Simulation summary

Calculations on 2H-SiC in P6₃mc ((0001) in-plane biaxial strain of +1.5%, no out-of-plane cell relaxation) with DFT-LDA yield a lowest optical phonon at the zone centre (negative if imaginary) of 261.8 cm⁻¹.
With AM05, we obtain for Ni₃InBi in P6̄m2 a calculated band gap of 0.00 eV.
Calculations on Lu2NiGa8 in P4/mmm with DFT (PBE) yield a magnetic moment of 0.00 μB per atom.
With PBE+D3(BJ), we obtain for 4Hb-TaSe₂ in P6₃/mmc a lattice constant a of 3.430 Å, a lattice constant c of 24.61 Å, a density of 8.980 g/cm³ and a mean distance to the nearest neighbour of 2.595 Å. Measurements on it find a = 3.46, c = 25.188 Å (4Hb). Measurements on TaSe2 (α) find a density of 8.6 g/cm³.
Calculations on Sc3Ga2N5 in R-3m (on the lattice of Sc3In2N5) with DFT (PBEsol) yield an electron effective mass of 0.48 electron masses.
With DFT (PBE), we obtain for Pb6SnSe7 in I4/mmm (+1% uniaxial strain along [001]) a lattice constant a of 4.378 Å, a lattice constant c of 43.81 Å, a density of 7.573 g/cm³, a mean distance to the nearest neighbour of 3.089 Å, a shortest distance from Se to its first shell of neighbours of 3.063 Å and a longest distance from Se to its first shell of neighbours of 3.178 Å.
With PW91, we obtain for WAlN₂ in P3m1 a density of states within about 0.2 eV of the Fermi level of 0.686 states/eV per atom and a mean Fermi velocity of 2.362 10⁵ m/s.
With DFT (PBE), we obtain for Mg₂AsCl in R3m (+2.25% axial strain in the [0001] direction) a lattice constant a of 4.372 Å, a lattice constant c of 20.17 Å, a density of 2.372 g/cm³, a mean distance to the nearest neighbour of 2.551 Å, a shortest distance from As to its first shell of neighbours of 2.479 Å and a longest distance from As to its first shell of neighbours of 2.540 Å.
With DFT (PBEsol), we obtain for CoAgAl₂ in P4/mmm (-1.2% (001) biaxial strain) a lowest optical phonon at the zone centre (negative if imaginary) of 87.18 cm⁻¹.
Calculations on Ti in Im3̄m with SevenNet-l3i5 (machine-learned potential) yield a volume of 17.2 Å³ per atom. As measured, Ti (Im-3m) has a volume of 17.68 Å³/atom (298 K, diffraction).
With MS2, we obtain for TiTaNbC₃ in P3m1 (remark: doubtful: it includes the strain energy of another functional's geometry) a formation energy of -0.72 eV per atom.
With DFT (PBE), we obtain for Ca₂ZrTiO₆ in P4/mmm (remark: doubtful) an electron effective mass of 0.69 electron masses.